Q: What does DFT-PBE give for Sr5Si3 (I4/mcm, no. 140)?
A: The cell volume per atom is 32.3 A^3/atom.
Experiment gives it a volume of 32.17 Å³/atom (298 K, diffraction).

Task: estimate the rev-vdW-DF2 result for CuSn3O4 (P4mm, no. 99).
Answer: cell volume per atom 16.7 A^3/atom

Task: estimate the DFT-PBE result for ordered Hf0.5Ti0.5O2 (I-4m2, no. 119).
Answer: cell volume per atom 13.0 A^3/atom

Task: estimate the rSCAN result for H4CoO2Cl2 (C2/m, no. 12).
Answer: cell volume per atom 11.8 A^3/atom
Measurements on it find a volume of 12.24 Å³/atom (298 K, diffraction).

Q: What does rev-vdW-DF2 give for NbWSe4 (P-6m2, no. 187) (+2.4% (0001) biaxial strain)?
A: The cell volume per atom is 22.6 A^3/atom.

Task: estimate the PET-MAD-S 1.6 (machine-learned potential) result for Cs4InNbBr12 (R-3m, no. 166) (+1.6% uniaxial deformation along [11-20]).
Answer: cell volume per atom 36.1 A^3/atom

Q: What does DFT-PBEsol give for LiMg2Ag (Fm-3m, no. 225) (+0.75% uniaxial deformation along [111])?
A: The cell volume per atom is 18.0 A^3/atom.

Task: estimate the rev-vdW-DF2 result for MnFeP2S6 (C2, no. 5) (+1.5% uniaxial deformation along [010]).
Answer: cell volume per atom 19.1 A^3/atom

Q: What does SevenNet-l3i5 (machine-learned potential) give for SrNbO3 (Imma, no. 74)?
A: The cell volume per atom is 13.6 A^3/atom.
As measured, SrNbO3 (Pnma) has a volume of 13.07 Å³/atom (diffraction).

Q: What does PET-OMat-S (machine-learned potential) give for cubic dititanium carbide (+1% (001) biaxial strain)?
A: The cell volume per atom is 13.5 A^3/atom.

Task: estimate the PBE+SOC result for zirconium monosilicide (F-43m, no. 216) (12 GPa).
Answer: cell volume per atom 24.1 A^3/atom
Experiment gives ZrSi (Cmcm) at ambient pressure a volume of 17.49 Å³/atom (diffraction).

Task: estimate the PET-OMat-S (machine-learned potential) result for Fe2Pt3Ni3 (P-4m2, no. 115).
Answer: cell volume per atom 12.9 A^3/atom

Task: estimate the PW91 result for PbB2CGe (Ima2, no. 46) (9 GPa).
Answer: cell volume per atom 14.7 A^3/atom

Task: estimate the SevenNet-0+D3(BJ) (machine-learned potential) result for AuBiCl4 (Cmmm, no. 65).
Answer: cell volume per atom 29.1 A^3/atom

Task: estimate the DFT-PBE result for Nb2TiRe (P2/m, no. 10) (-2.4% (001) biaxial strain).
Answer: cell volume per atom 16.4 A^3/atom

Q: What does DFT-PBEsol give for CrTaO4 (Cmmm)?
A: The cell volume per atom is 10.7 A^3/atom.

Task: estimate the MACE-MPA-0+D3(BJ) (machine-learned potential) result for ordered Hf0.5Zr0.25Ti0.25O2 (P-42m, no. 111) (+0.8% uniaxial deformation along [100]).
Answer: cell volume per atom 10.9 A^3/atom

Q: What does PET-OMat-S+D3(BJ) (machine-learned potential) give for WZ indium monophosphide?
A: The cell volume per atom is 25.6 A^3/atom.
Experiment gives InP (F-43m) a volume of 25.27 Å³/atom (diffraction).

Q: What does DFT (LDA) give for Cs2CdSe2O6 (R-3m, no. 166) (-0.75% (10-10) biaxial strain)?
A: The cell volume per atom is 17.4 A^3/atom.
Experiment gives unstrained Cs2CdSe2O6 (R-3m) a volume of 18.52 Å³/atom (298 K, diffraction).

Task: estimate the DFT-PBEsol result for GaP (R-3m).
Answer: cell volume per atom 20.2 A^3/atom
In the lab, GaP (F-43m) shows a volume of 20.24 Å³/atom (diffraction).

Task: estimate the DFT-PBEsol result for HfWN2 (P-6, no. 174) (+0.75% (0001) biaxial strain).
Answer: cell volume per atom 11.4 A^3/atom

Task: estimate the DFT-PBEsol result for Sr2HfSnO6 (I4/m, no. 87).
Answer: cell volume per atom 13.4 A^3/atom

Task: estimate the DFT-PBE result for ordered PbTi0.5Zr0.5O3 (Pmm2, no. 25).
Answer: cell volume per atom 14.4 A^3/atom

Task: estimate the PET-MAD-S 1.6 (machine-learned potential) result for ordered AsSbSe0.5Te2.5 (Pm, no. 6).
Answer: cell volume per atom 30.8 A^3/atom